Simulation summary

Formula & Space group & System & Method & Remark & Result & measured \\
\hline
MoTiSi$_2$C$_4$ & P3m1 & - & vdW-DF2 & - & N(E) within ~0.2 eV of E$_F$ 0.260 states/eV per atom; isotropic shear modulus μ (Hill approximation) 87.16 GPa; Young's modulus (Voigt–Reuss–Hill average) 223.2 GPa; second-order elastic constant C$_{11}$ 309.1 GPa; second-order elastic constant C$_{12}$ 104.1 GPa; second-order elastic constant C$_{13}$ 94.32 GPa & - \\
Al$_3$PtLa$_2$ & R$\bar{3}$m & - & DFT (PBEsol) & - & basal-plane ρλ 17.84 10⁻¹⁶ Ω m²; bulk resistivity × MFP, c direction 13.64 10⁻¹⁶ Ω m²; isotropic Poisson ratio (VRH) 0.293; polycrystalline longitudinal elastic wave velocity v$_l$ 4.463 km/s; v$_t$ (polycrystal) 2.414 km/s; elastic-constant Debye temperature T$_D$ 292.7 K & - \\
Fe$_2$MnS$_4$ & C2/m & - & DFT (r2SCAN) & doubtful: it relaxed to a cell whose proportions differ from the given one's by over 8% & magnetic moment per atom 1.00 Bohr magnetons per atom & - \\
Zn$_3$Mg$_2$S$_4$Se & R3m & - & hybrid DFT (HSE06) & - & lowest Γ-point phonon frequency excluding acoustic modes (imaginary reported as negative) 37.22 cm^-1 & - \\
Mn$_3$CoMgO$_8$ & P6$_3$mc & - & DFT (PBEsol) & not the ground state & magnetic moment per atom 0.92 Bohr magnetons per atom & - \\
VTaSi$_2$ & P2/m & - & TM & - & N(E) within ~0.2 eV of E$_F$ 0.598 states/eV per atom; mean Fermi velocity ⟨v$_F$⟩ 5.061 10⁵ m/s & - \\
Cu$_5$Rh & Cmmm & [100]–[001] shear strain: +5.4% & DFT (r2SCAN) & without LO-TO splitting & top zone-centre optical mode 270 cm^-1 & - \\
Cu$_2$BeSiS$_4$ & I$\bar{4}$2m & +2% (100) biaxial strain & r²SCAN+D4 & - & lowest Γ-point phonon frequency excluding acoustic modes (imaginary reported as negative) 108.5 cm^-1; mean clamped-ion dielectric constant 6.594; long-wavelength index of refraction (isotropic average) 2.568 & - \\
ordered Ga$_{0.4}$Al$_{0.6}$N & R3m & - & DFT (r2SCAN) & - & effective mass of electrons 0.25 m₀ & - \\
InBPAs & Pmm2 & - & r²SCAN+D4 & - & N(E) within ~0.2 eV of E$_F$ 0.019 states/eV per atom & - \\
3R-MoTe$_2$ & - & - & DFT-LDA & doubtful: it includes the strain energy of another functional's geometry & ΔE$_f$ -0.26 eV atom⁻¹ & MoTe2 (P21/m): formation enthalpy = -84 kJ/mol (powder, 298.15 K, quoted from O'Hare and Hope) \\
rhombohedral Bi & R$\bar{3}$m & uniaxial strain ∥ [1$\bar{1}$00]: +3% & DFT (r2SCAN) & - & theoretical electronic band gap 0.00 eV & unstrained Bi (R-3m): smallest direct gap = 0.01 eV (0 K, L-point gap of a semimetal, indirect band overlap) \\